CsSbSe2 (P21/c, #14); rVV10; volume 36.3 Å³/atom [measured: volume = 35.65 Å³/atom (diffraction)]
tetragonal γ-lithium aluminium oxide; B3LYP; calculated band gap 6.91 eV
NaCl-type barium monoselenide, structure relaxed with r2SCAN+rVV10; r2SCAN+rVV10 with independent particles and G0W0's gap; electronic permittivity 4.39 [measured: electronic permittivity = 4.97 (rock-salt)]
cubic perovskite TlMnCl3 (Pm-3m); DFT-PBE; elastic constant C33 55.3 GPa; elastic constant C44 15.8 GPa; elastic constant C66 15.8 GPa
Cs2AgVS4 (Fddd, #70); PBE+D3; lattice constant a 5.781 Å; lattice constant b 13.976 Å; lattice constant c 24.010 Å [measured: a = 5.846, b = 13.943, c = 24.241 Å (on the paper's own axes)]
2H-SnS2 (P-3m1); rev-vdW-DF2; elastic constant C33 27.7 GPa; elastic constant C44 9.6 GPa; elastic constant C66 44.5 GPa [measured: C33 = 39 GPa (2H (also labelled 1T), trigonal berndtite, single crystal, 295 K, rho*v_L^2 from time-domain Brillouin scattering velocity)]
B2 ZrRu; vdW-DF-cx; formation energy -0.65 eV/atom [measured: formation enthalpy = -150 kJ/mol (calorimetry)]
TlBiTe2 (R-3m); PBE+D3; volume 34.3 Å³/atom
A15 trichromium silicide; BLYP; spin moment of Cr 0.00 μB
TiFe (Pm-3m); revPBE+D3; magnetic moment 0.00 μB/atom
marcasite-type ruthenium diphosphide (Pnnm, #58); r2SCAN+D3; volume 14.4 Å³/atom [measured: volume = 14.42 Å³/atom (diffraction)]
willemite-type zinc orthogermanate; vdW-DF-cx; volume 13.4 Å³/atom [measured: volume = 13.41 Å³/atom (diffraction)]
double perovskite Sr2YbNbO6; revPBE+D3; formation energy -2.95 eV/atom
Tl4Nb2S11 (P-1), on the r2SCAN+rVV10 structure; B3LYP; calculated least direct gap 2.33 eV
lithium iodate (LiIO3) (P63, #173); DFT-HSE06; calculated band gap 5.39 eV [measured: band gap = 4.37 eV (room-temperature experimental gap)]
ScRh3 (Pm-3m); PBE+D3; lattice constant a 3.880 Å [measured: a = 3.898 Å (diffraction)]